Calculations on RbPuBrCl3 in C2/m, No. 12 with r2SCAN+rVV10 yield a cell volume per atom of 30.6 Å³/atom.
With DFT-r2SCAN, we obtain for NbVWMo in F-43m, No. 216 a cell volume per atom of 15.6 Å³/atom.
Calculations on ScFe4Zn in F-43m, No. 216 with DFT-r2SCAN yield a cell volume per atom of 13.9 Å³/atom.
With DFT-r2SCAN, we obtain for In2TiTa2S6 in C2/m a cell volume per atom of 22.4 Å³/atom.
Calculations on SrMg2Ag3 in P6/mmm, No. 191 with DFT-r2SCAN yield a cell volume per atom of 22.8 Å³/atom.
With DFT-r2SCAN, we obtain for MgGe(BO3)2 in R-3, No. 148 a cell volume per atom of 8.7 Å³/atom.
With r2SCAN+rVV10, we obtain for Rb2Cd2SbP in P-6m2, No. 187 a cell volume per atom of 33.1 Å³/atom.
With DFT-r2SCAN, we obtain for ScZr2Ga in P4/mmm a cell volume per atom of 20.5 Å³/atom.
Calculations on Rb2Pu2O7 in Imma with r2SCAN+U yield a cell volume per atom of 17.2 Å³/atom.
Calculations on RhPdGa2 in C2/m with DFT-r2SCAN yield a cell volume per atom of 14.1 Å³/atom.
With DFT-r2SCAN, we obtain for Mg2Cu2Zn in Immm a cell volume per atom of 15.9 Å³/atom.
Calculations on Lu5Ir2 in C2/c, No. 15 with DFT-r2SCAN yield a cell volume per atom of 24.1 Å³/atom. Measurements on Lu5Ir2 (C2/c) find a volume of 23.72 Å³/atom (diffraction).
With DFT-r2SCAN, we obtain for K6SbF12 in R-3, No. 148 a cell volume per atom of 20.8 Å³/atom.
With r2SCAN+rVV10, we obtain for K4LaTb3Se8 in R-3m, No. 166 a cell volume per atom of 29.4 Å³/atom.
Calculations on SrCuF5 in C2/c with DFT-r2SCAN yield a cell volume per atom of 15.3 Å³/atom.
Calculations on Mn3CoRh2As3 in Amm2, No. 38 with DFT-r2SCAN yield a cell volume per atom of 14.4 Å³/atom.